r²SCAN run on AsGaIn₄P₄ [I4̄m2], Si-on-P substitution (next to 4 In), 1 of 12 replaced finished: a-axis lattice constant = 4.124 angstrom, lattice parameter c = 29.67 angstrom, average distance from the impurity site to the 4 nearest atoms = 2.553 angstrom, relative change in volume per atom = 0.495 %
r2SCAN+D3(BJ) run on HfNbS₆Zr [P312] finished: a-axis lattice constant = 6.144 angstrom, lattice parameter c = 5.853 angstrom, crystal density = 4.816 g cm⁻³, average nearest-neighbor distance ⟨dNN⟩ = 2.500 angstrom, mean layer spacing = 5.853 angstrom
r²SCAN run on Hf3V8Mo [Cm] finished: a-axis lattice constant = 8.729 angstrom, b-axis length = 5.040 angstrom, lattice parameter c = 8.997 angstrom
r2SCAN+rVV10 run on PtSe₈Sn₂Ta [P3m1], P-on-Se substitution (site 5 of 8), 1 of 32 replaced finished: a-axis lattice constant = 3.717 angstrom, lattice parameter c = 24.03 angstrom, average distance from the impurity site to the 3 nearest atoms = 2.366 angstrom, relative change in volume per atom = -0.815 %
HSE run on N₃ScY₂ [P3̄m1] finished: a-axis lattice constant = 3.364 angstrom, lattice parameter c = 8.235 angstrom
r²SCAN run on AuLa₂LiO₂Te₂ [P4̄m2], N-on-O substitution (site 2 of 2), 1 of 8 replaced finished: a-axis lattice constant = 4.239 angstrom, lattice parameter c = 9.813 angstrom, average distance from the impurity site to the 4 nearest atoms = 2.360 angstrom, relative change in volume per atom = 1.210 %
r²SCAN run on HgSe₃Te₃Zn₅ [Cm], Cl-on-Te substitution (site 2 of 3), 1 of 9 replaced finished: a-axis lattice constant = 15.65 angstrom, b-axis length = 4.206 angstrom, lattice parameter c = 10.09 angstrom, average distance from the impurity site to the 4 nearest atoms = 2.743 angstrom, relative change in volume per atom = 0.371 %
r²SCAN run on Cs2PtF6 [Fm-3m] finished: a-axis lattice constant = 9.010 angstrom [experiment: a = 9.055 Å (X-ray powder diffraction)]
GGA-PBEsol run on tetragonal perovskite KNbO₃ (remark: doubtful: a reported test of magnetic order or of stability may not show what is said of it) finished: a-axis lattice constant = 3.970 angstrom, lattice parameter c = 4.066 angstrom [experiment: a = 3.997, c = 4.063 Å (tetragonal)]
r²SCAN run on Hf₂N₃Zr₂ [P1̄], S-on-N substitution (next to 2 Hf and 4 Zr), 1 of 12 replaced finished: a-axis lattice constant = 3.278 angstrom, b-axis length = 5.583 angstrom, lattice parameter c = 5.698 angstrom, average distance from the impurity site to the 6 nearest atoms = 2.445 angstrom, relative change in volume per atom = 3.293 %
HSE run on AlCs₂F₅ [P4/mmm] finished: a-axis lattice constant = 6.635 angstrom, lattice parameter c = 3.855 angstrom, crystal density = 3.794 g cm⁻³, average nearest-neighbor distance ⟨dNN⟩ = 2.133 angstrom, average nearest-neighbor distance for fluorine atoms = 1.819 angstrom
r²SCAN run on MgZnO2 [P3m1], Sn substituting for Zn, 1 in 9 finished: a-axis lattice constant = 3.275 angstrom, lattice parameter c = 5.239 angstrom, average distance from the impurity site to the 4 nearest atoms = 2.240 angstrom, relative change in volume per atom = 2.932 %
rVV10 run on Cl₄HgTi₂ [P1̄] finished: a-axis lattice constant = 3.263 angstrom, b-axis length = 5.899 angstrom, lattice parameter c = 9.205 angstrom
r²SCAN run on WZ AlAs finished: a-axis lattice constant = 4.004 angstrom, lattice parameter c = 6.587 angstrom, crystal density = 3.700 g cm⁻³, average nearest-neighbor distance ⟨dNN⟩ = 2.456 angstrom, separation of the closest pair of atoms = 2.456 angstrom [experiment: AlAs (phase not stated): density = 3760 kg/m³, or 3.76 g/cm³ (4 K)]
r2SCAN+D3(BJ) run on Sc2BiSbTe6 [P1], Y substituting for Sc (site 2 of 2), 1 in 6 finished: a-axis lattice constant = 4.242 angstrom, b-axis length = 7.347 angstrom, lattice parameter c = 10.54 angstrom, average distance from the impurity site to the 6 nearest atoms = 3.057 angstrom, relative change in volume per atom = 1.173 %
GGA-PBEsol run on Mn₂Ni₉Pd [P4/mmm] finished: a-axis lattice constant = 3.535 angstrom, lattice parameter c = 10.61 angstrom
r²SCAN run on ZrMoSi [Pnma], Au substituting for Mo, 25% Au finished: a-axis lattice constant = 6.975 angstrom, b-axis length = 3.614 angstrom, lattice parameter c = 8.096 angstrom, average distance from the impurity site to the 6 nearest atoms = 2.712 angstrom, relative change in volume per atom = 0.793 %
r²SCAN run on NbWS2Te2, Se substituting for S (next to 2 Nb and 1 W) in a sheet, 1 in 12 finished: a-axis lattice constant = 3.425 angstrom, b-axis length = 5.936 angstrom, separation of the outermost nuclei along the surface normal = 3.955 angstrom, average distance from the impurity site to the 3 nearest atoms = 2.572 angstrom, relative change in area per atom = 0.264 %
r²SCAN run on AlBaFSi [P4/nmm] finished: a-axis lattice constant = 4.210 angstrom, lattice parameter c = 9.844 angstrom
r²SCAN run on Ag₃Au₂ [I4/mmm], Pt-on-Ag substitution (next to 4 Ag and 8 Au), 1 of 15 replaced finished: a-axis lattice constant = 2.892 angstrom, lattice parameter c = 20.62 angstrom, average distance from the impurity site to the 12 nearest atoms = 2.882 angstrom, relative change in volume per atom = -0.512 %
r²SCAN run on BCo₂SiZr [I4mm], Al-on-B substitution, 1 of 5 replaced finished: a-axis lattice constant = 3.651 angstrom, lattice parameter c = 9.118 angstrom, average distance from the impurity site to the 5 nearest atoms = 2.272 angstrom, relative change in volume per atom = 3.916 %
HSE run on Sr2BN2F [Pnma], P substituting for N (6-fold site), 1 in 16 finished: a-axis lattice constant = 9.910 angstrom, b-axis length = 3.953 angstrom, lattice parameter c = 10.40 angstrom, avg. dopant–NN distance = 1.787 angstrom, relative change in volume per atom = 3.300 %
r²SCAN run on CSi [P3m1], Nb-on-Si substitution (site 3 of 5), 1 of 35 replaced finished: a-axis lattice constant = 3.091 angstrom, lattice parameter c = 12.64 angstrom, average distance from the impurity site to the 4 nearest atoms = 2.059 angstrom, relative change in volume per atom = 1.205 %
r²SCAN run on NiS₄Zr₂ [Cm] finished: a-axis lattice constant = 13.24 angstrom, b-axis length = 3.688 angstrom, lattice parameter c = 6.315 angstrom
r²SCAN run on Si₃Sn [P4̄m2] finished: a-axis lattice constant = 4.037 angstrom, lattice parameter c = 17.26 angstrom
GGA-PBEsol run on L12 Cu₃Pd, Li-on-Cu substitution, 16.7% Li doping finished: a-axis lattice constant = 3.654 angstrom, average distance from the impurity site to the 12 nearest atoms = 2.584 angstrom, relative change in volume per atom = -0.038 %
r²SCAN run on Al₅As₂Sb₃ [Cm], Ge-on-Sb substitution (site 2 of 2), 1 of 9 replaced finished: a-axis lattice constant = 7.254 angstrom, b-axis length = 21.11 angstrom, lattice parameter c = 4.186 angstrom, average distance from the impurity site to the 4 nearest atoms = 2.464 angstrom, relative change in volume per atom = -1.510 %
r²SCAN run on Cu3Zn [C2/m] finished: a-axis lattice constant = 5.117 angstrom, b-axis length = 5.117 angstrom, lattice parameter c = 7.716 angstrom
r²SCAN run on AgAu₄ [I4/mmm] finished: a-axis lattice constant = 2.926 angstrom, lattice parameter c = 20.41 angstrom
r²SCAN run on HfTiZn2 [Fm-3m], Au substituting for Zn, 1 in 16 finished: a-axis lattice constant = 6.428 angstrom, average distance from the impurity site to the 8 nearest atoms = 2.830 angstrom, relative change in volume per atom = 0.887 %
r²SCAN run on AlPd₃ [Pm3̄m] finished: a-axis lattice constant = 3.875 angstrom, crystal density = 9.881 g cm⁻³, average nearest-neighbor distance ⟨dNN⟩ = 2.740 angstrom, mean separation ⟨d⟩ between palladium and its 12 closest neighbors = 2.740 angstrom
r²SCAN run on Al₃AsGaP₃ [Pm] finished: a-axis lattice constant = 6.757 angstrom, b-axis length = 3.903 angstrom, lattice parameter c = 6.758 angstrom